Calculated properties

Ba2SrPbTe4 (space group P2/m, #10) by GGA-PBEsol -> volume 38 Å³ per atom
Y2ScInN4 (space group I4/mmm), at 9 GPa by AM05 -> volume 13 Å³ per atom
NiSi (space group I41/amd, #141) by GAM -> volume 11 Å³ per atom [lab value: NiSi (Pnma): volume 12.09 Å³/atom (diffraction)]
Na2Se (space group Fdd2, #43) by r²SCAN -> volume 25 Å³ per atom [lab value: Na2Se (Fm-3m): volume 26.31 Å³/atom (diffraction)]
Na2RaSnSe4 (space group I-42m, #121) by PET-MAD-S 1.6 (machine-learned potential) -> volume 32 Å³ per atom
HfTiSe4 (space group C2/m) by HSE06+D3(BJ) -> volume 22 Å³ per atom
Ga2Al2B3P7 (space group Imm2, #44) by PBE0 -> volume 16 Å³ per atom
MoSiGe (space group P3212, #153) by HISS -> volume 14 Å³ per atom
Mg3CdO4 (space group Pmmm), +0.75% uniaxial strain along [100] by PET-MAD-S 1.6+D3(BJ) (machine-learned potential) -> volume 10 Å³ per atom
NaLiCdSnTe4 (space group I-4, #82) by GGA-PBEsol -> volume 35 Å³ per atom
Ca2Au2AsP (space group Cm, #8) by r2SCAN+SOC -> volume 22 Å³ per atom
PdIn (space group P63/mmc, #194) by GGA-PBEsol -> volume 20 Å³ per atom
Ag2CdSnSe4 (space group I-42m) by r²SCAN -> volume 28 Å³ per atom
ordered Zn0.5Hg0.5O (space group C2/c, #15), (001) plane strained biaxially by -1.5% by GGA-PBEsol -> volume 13 Å³ per atom
SrCu2O2 (space group I41/amd) by r²SCAN -> volume 15 Å³ per atom
Ca2FeCo3Si2P2 (space group C2), -2.4% biaxial strain in the (001) plane by r²SCAN -> volume 14 Å³ per atom
ScNi2Pb (space group Fm-3m, #225) by HSE06 -> volume 16 Å³ per atom
Ba3Hf2TiO9 (space group P-3m1, #164) by SevenNet-0 (machine-learned potential) -> volume 14 Å³ per atom
YScPdCu (space group Amm2) by GGA-PBEsol -> volume 19 Å³ per atom
CsGeH3 (space group R3m, #160) by PET-OMAD-S (machine-learned potential) -> volume 19 Å³ per atom
NbNi2 (space group P6/mmm) by GGA-PBEsol -> volume 13 Å³ per atom
TlIn4IBr4 (space group Imm2) by PET-MAD-S 1.6 (machine-learned potential) -> volume 37 Å³ per atom
KSbTe2 (space group R-3m, #166) by GGA-PBEsol -> volume 35 Å³ per atom
L21 NbRu2Al, under uniaxial strain of +0.5% in the [111] direction by MS1 -> volume 15 Å³ per atom [lab value: unstrained NbRu2Al (Fm-3m): volume 14.43 Å³/atom (diffraction)]
Mg2In3GaO8 (space group R-3m, #166) by GGA-PBEsol -> volume 12 Å³ per atom
NaAg2AlCl6 (space group R3, #146) by r2SCAN+SOC -> volume 22 Å³ per atom
CuAl2Se3I (space group Cm, #8), at a pressure of 2 GPa by GGA-PBEsol -> volume 24 Å³ per atom
HfSiO4 (space group I41/amd), at 20 GPa by WC -> volume 10 Å³ per atom [lab value: HfSiO4 (I41/amd) at ambient pressure: volume 10.73 Å³/atom (diffraction)]
ZnHgSnGeP4 (space group I-4, #82) by PET-OMat-S (machine-learned potential) -> volume 23 Å³ per atom
ZrPdCuSn (space group F-43m, #216) by TM -> volume 17 Å³ per atom
CsYS2 (space group P63/mmc) by HSE06 -> volume 29 Å³ per atom
Y2ZrC2N (space group C2/m) by PET-OMat-S (machine-learned potential) -> volume 15 Å³ per atom